First-principles data

GeSiO4 in C2/m, under an applied pressure of 6 GPa by PBE → computed smallest direct gap 3.291 eV
Sn4S7Te in R3m, (0001)-plane biaxial strain: +1% by SevenNet-l3i5 (machine-learned potential) → volume 26.1 Å³ per atom
AsSbSe2Te in P2/m by r²SCAN+D3(BJ) (remark: doubtful: the gap is so narrow that the bands may be inverted) → hole mass (harmonic mean over directions) 0.205 m_e
SiSn in Fm-3m by PET-MAD-S 1.6 (machine-learned potential) → bulk modulus 60 GPa
zinc-blende GaP in F-43m by PBE → computed smallest direct gap 1.961 eV [experiment: smallest direct gap = 2.77 eV (298 K, spectroscopic ellipsometry)]
double perovskite ReSr2LiO6 in Fm-3m by PBEsol → formation energy -2.44 eV per atom
NbTaSe8 in P422 by PBE (remark: without LO-TO splitting) → highest zone-center phonon frequency 253 cm⁻¹
rhombohedral KNbO3 in R3m, +1% uniaxial strain along [11-20] by PBEsol → computed smallest direct gap 3.145 eV
BiSbS3 in P2_1/m by PBE+D3(BJ) → volume 24.8 Å³ per atom
tetragonal hafnium oxide by MACE-MPA-0+D3(BJ) (machine-learned potential) → bulk modulus 186 GPa [experiment: HfO2 (PbCl2 type, Pnma): bulk modulus = 340 GPa]
Mg3Cd2Zn3Se8 in Cmm2 by r2SCAN → formation energy -1.05 eV per atom
Fe2Co2Au3 in I4mm by EAM (force field) (remark: doubtful: it relaxed to a cell whose proportions differ from the given one's by over 8%) → bulk modulus 162 GPa
Al5CuNiPt2 in P3m1 by PW91 → density of states within about 0.2 eV of the Fermi level 0.500 states/eV per atom
Sn4Ge9Si3 in P3m1, -1.5% [0001] uniaxial strain by revPBE+D3 (remark: doubtful: the gap is so narrow that the bands may be crossed or inverted) → computed smallest direct gap 0.054 eV
AlInO3 in R32, (0001)-plane biaxial strain: +1% by MACE-MPA-0 (machine-learned potential) → energy relative to the unstrained cell 2.689 meV/atom, mean in-plane stress, positive in tension 3.925 GPa
Ga7InSe8 in P3m1 by r²SCAN+D3(BJ) (remark: doubtful: it includes the strain energy of another functional's geometry) → formation energy -0.67 eV per atom
GaBAsP in R3m, +1.5% [1-100] uniaxial strain by rev-vdW-DF2 → lowest optical phonon at the zone centre (negative if imaginary) 96.43 cm⁻¹
GeSb2Se4 in I-4m2 by PET-OMAD-S (machine-learned potential) → lowest optical phonon at the zone centre (negative if imaginary) -108.4 cm⁻¹
antimony trisulfide (Sb2S3), 2D sheet by r2SCAN → hole mass (harmonic mean over directions) 1.681 m_e
MnCoNi6 in P4/mmm, -3% uniaxial strain along [110] by MEAM (force field) → volume 11.0 Å³ per atom
SnZnCdGeO6 in R3 by HSE06@PBE → computed band gap 3.17 eV
cadmium sulfide (CdS) in P6_3mc by Stillinger-Weber (force field) → volume 24.8 Å³ per atom [experiment: CdS (F-43m): volume = 24.81 Å³/atom (diffraction)]
Ga2AlP2As in Imm2 by PBEsol+D3(BJ) → hole mass (harmonic mean over directions) 0.220 m_e
SiGe in Imm2 by r2SCAN → shear modulus (Hill average) 47.64 GPa, Young's modulus (Hill average) 118.6 GPa, Poisson's ratio (Hill average) 0.245, Vickers hardness (empirical estimate) 7.194 GPa, longitudinal speed of sound in a polycrystal 6.169 km/s